DFT results

Q: What does WC give for TiSiO4 (Cmmm, orthorhombic) (-1.5% uniaxial strain along [100])?
A: The computed Eg^dir is 1.022 eV.

Task: estimate the r²SCAN result for GaAl2AsSb2 (P3m1) (-0.75% biaxial strain in the (0001) plane).
Answer: mean atomic volume 26.6 Å^3/atom

Task: estimate the WC result for a sheet of cadmium iodide (CdI2).
Answer: E_vac − E_VBM 6.27 eV

Q: What does SevenNet-l3i5 (machine-learned potential) give for ScPO4 (I-4, tetragonal)?
A: The mean atomic volume is 22.1 Å^3/atom.
Experiment gives ScPO4 (I41/amd) a volume of 10.43 Å³/atom (diffraction).

Q: What does r²SCAN+D3(BJ) give for platinum telluride (PtTe2) (P-3m1, trigonal) (+3% uniaxial strain along [0001])?
A: The electronic DOS in a window of about ±0.2 eV centered on the Fermi energy is 0.387 states/eV per atom, the average Fermi velocity is 5.375 10⁵ m/s, the elastic strain energy is 1.940 meV atom⁻¹ and the uniaxial normal stress (compression negative) is 0.854 GPa.

Q: What does rev-vdW-DF2 give for Ge2SiC (P-6m2, hexagonal) (at 4 GPa)?
A: The (V − V0)/V0 is -16.70 %.

Task: estimate the SCAN result for tin lead silicide (Sn2Pb3Si3) (Pm, monoclinic) (-2.4% biaxial strain in the (001) plane).
Answer: computed band gap Eg 0.00 eV

Task: estimate the GGA-PBE result for calcite-type GaBO3 (R-3c).
Answer: computed band gap Eg 3.80 eV

Task: estimate the RPBE result for LuGaO3 (P63/mmc) (remark: doubtful: it includes the strain energy of another functional's geometry).
Answer: ΔEf -2.43 eV per atom

Q: What does PBE+D3(BJ) give for indium gallium telluride (InGa3Te4) (P3m1, trigonal)?
A: The computed Eg^dir is 0.273 eV.

Q: What does GGA-PBEsol give for cesium scandium chloride (CsScCl4) (P42/nmc, tetragonal) (-2% biaxial strain in the (001) plane)?
A: The lattice constant a is 6.997 Å, the c is 8.835 Å, the density is 2.455 g cm⁻³, the nearest-neighbor distance averaged over all atoms is 2.521 Å, the smallest first-neighbour distance of chlorine is 2.318 Å and the longest Cl–neighbour distance in the first coordination sphere is 2.318 Å.

Q: What does vdW-DF2 give for Sn3Ge2C9 (R3m, rhombohedral) (at 1.5 GPa)?
A: The computed band gap Eg is 0.00 eV.

Task: estimate the GGA-PBEsol result for palladium germanide (Pd2Ge) (P63/mmc, hexagonal).
Answer: lattice constant a 4.269 Å, c 5.564 Å, density 10.80 g cm⁻³, nearest-neighbor distance averaged over all atoms 2.570 Å, smallest first-neighbour distance of germanium 2.465 Å and longest Ge–neighbour distance in the first coordination sphere 2.830 Å
Experimentally, Pd2Ge (Fe2P type, P-62m) has a density of 10.69 g/cm³ (X-ray density).

Q: What does r²SCAN give for CdAl7 (P4/mmm) (remark: without LO-TO splitting)?
A: The top zone-centre optical mode is 318 cm⁻¹.

Task: estimate the PET-OMat-S (machine-learned potential) result for MoAl2 (Fm-3m).
Answer: mean atomic volume 18.7 Å^3/atom

Q: What does r²SCAN give for PbGeCSi (P3m1) (-2.4% biaxial strain in the (0001) plane) (remark: doubtful: it includes the strain energy of another functional's geometry)?
A: The elastic strain energy is 21.00 meV atom⁻¹.